First-principles data

cubic yttrium ruthenate (Fd-3m, no. 227), pH: 7 / a Pourbaix diagram (r2SCAN, with tabulated energies of ions and oxides) / Gibbs free energy relative to the stable Pourbaix phases at 0 V and pH 7 0.45 eV per atom / fraction of non-O, non-H atoms dissolved or released as gas at pH 7 and 0 V 50 % / V(O-containing solid products)/V(parent) at pH 7, E = 0 V 0.0
orthorhombic CoWB (Pnma, no. 62), pH: 7 / a Pourbaix diagram (r2SCAN, with tabulated energies of ions and oxides) / Gibbs free energy relative to the stable Pourbaix phases at 0 V and pH 7 0.94 eV per atom / fraction of non-O, non-H atoms dissolved or released as gas at pH 7 and 0 V 100 % / V(O-containing solid products)/V(parent) at pH 7, E = 0 V 0.0
monoclinic Ni19Y3B10 (C2/m, no. 12), pH: 7 / a Pourbaix diagram (r2SCAN, with tabulated energies of ions and oxides) / Gibbs free energy relative to the stable Pourbaix phases at 0 V and pH 7 1.10 eV per atom / fraction of non-O, non-H atoms dissolved or released as gas at pH 7 and 0 V 41 % / V(O-containing solid products)/V(parent) at pH 7, E = 0 V 0.0
trigonal niobium hemicarbide (P-3m1, no. 164), pH: 7 / a Pourbaix diagram (r2SCAN, with tabulated energies of ions and oxides) / Gibbs free energy relative to the stable Pourbaix phases at 0 V and pH 7 1.60 eV per atom / fraction of non-O, non-H atoms dissolved or released as gas at pH 7 and 0 V 33 % / V(O-containing solid products)/V(parent) at pH 7, E = 0 V 2.0
orthorhombic GaTi4N2 (Cmcm, no. 63), pH: 7 / a Pourbaix diagram (r2SCAN, with tabulated energies of ions and oxides) / Gibbs free energy relative to the stable Pourbaix phases at 0 V and pH 7 1.78 eV per atom / fraction of non-O, non-H atoms dissolved or released as gas at pH 7 and 0 V 29 % / V(O-containing solid products)/V(parent) at pH 7, E = 0 V 1.7
MAX-phase GaTi2C, pH: 7 / a Pourbaix diagram (r2SCAN, with tabulated energies of ions and oxides) / Gibbs free energy relative to the stable Pourbaix phases at 0 V and pH 7 1.80 eV per atom / fraction of non-O, non-H atoms dissolved or released as gas at pH 7 and 0 V 25 % / V(O-containing solid products)/V(parent) at pH 7, E = 0 V 1.6
Pt2Sc2O7 (Fd-3m), pH: 7, window: potential / a Pourbaix diagram (r2SCAN, with tabulated energies of ions and oxides) / Gibbs free energy relative to the stable Pourbaix phases at 0 V and pH 7 0.67 eV per atom / fraction of non-O, non-H atoms dissolved or released as gas at pH 7 and 0 V 0.00 % / V(O-containing solid products)/V(parent) at pH 7, E = 0 V 0.5 / E_min for stability in water (pH 7) 0.92 V / highest potential for aqueous stability at pH 7 2.50 V
β1-ZnNi, pH: 7 / a Pourbaix diagram (r2SCAN, with tabulated energies of ions and oxides) / Gibbs free energy relative to the stable Pourbaix phases at 0 V and pH 7 0.27 eV per atom / fraction of non-O, non-H atoms dissolved or released as gas at pH 7 and 0 V 50 % / V(O-containing solid products)/V(parent) at pH 7, E = 0 V 0.0
Ba2Mg16In (R3m), pH: 7 / a Pourbaix diagram (r2SCAN, with tabulated energies of ions and oxides) / Gibbs free energy relative to the stable Pourbaix phases at 0 V and pH 7 4.06 eV per atom / fraction of non-O, non-H atoms dissolved or released as gas at pH 7 and 0 V 95 % / V(O-containing solid products)/V(parent) at pH 7, E = 0 V 0.1
tetragonal GaFe4 (I4/m, no. 87), pH: 7 / a Pourbaix diagram (r2SCAN, with tabulated energies of ions and oxides) / Gibbs free energy relative to the stable Pourbaix phases at 0 V and pH 7 0.64 eV per atom / fraction of non-O, non-H atoms dissolved or released as gas at pH 7 and 0 V 80 % / V(O-containing solid products)/V(parent) at pH 7, E = 0 V 0.4
rhombohedral TiCrN2 (R-3m, no. 166), pH: 7 / a Pourbaix diagram (r2SCAN+rVV10, with tabulated energies of ions and oxides) / Gibbs free energy relative to the stable Pourbaix phases at 0 V and pH 7 0.90 eV per atom / fraction of non-O, non-H atoms dissolved or released as gas at pH 7 and 0 V 50 % / V(O-containing solid products)/V(parent) at pH 7, E = 0 V 1.5
monoclinic Ni5B2 (C2/c, no. 15), pH: 7 / a Pourbaix diagram (r2SCAN, with tabulated energies of ions and oxides) / Gibbs free energy relative to the stable Pourbaix phases at 0 V and pH 7 0.60 eV per atom / fraction of non-O, non-H atoms dissolved or released as gas at pH 7 and 0 V 29 % / V(O-containing solid products)/V(parent) at pH 7, E = 0 V 0.0
ThCr2Si2-type Co2LaSi2 (I4/mmm, no. 139), pH: 7 / a Pourbaix diagram (r2SCAN, with tabulated energies of ions and oxides) / Gibbs free energy relative to the stable Pourbaix phases at 0 V and pH 7 2.26 eV per atom / fraction of non-O, non-H atoms dissolved or released as gas at pH 7 and 0 V 100 % / V(O-containing solid products)/V(parent) at pH 7, E = 0 V 0.0